Simulation summary

According to HSE06, O3SiZn ilmenite (+1.2% uniaxial deformation along [0001]) has a V/N of 9 Å^3/atom. Measurements on unstrained O3SiZn (C2/c) find a volume of 11.05 Å³/atom (diffraction).
At the PET-OMAD-S (machine-learned potential) level, SrCaSnGeSe4 [P-1] shows a V/N of 26 Å^3/atom.
At the SCAN+rVV10 level, Cu2AuIn [P4/mmm] shows a V/N of 15 Å^3/atom.
At the PBEsol level, CoFePt5 [R3m] shows a V/N of 14 Å^3/atom.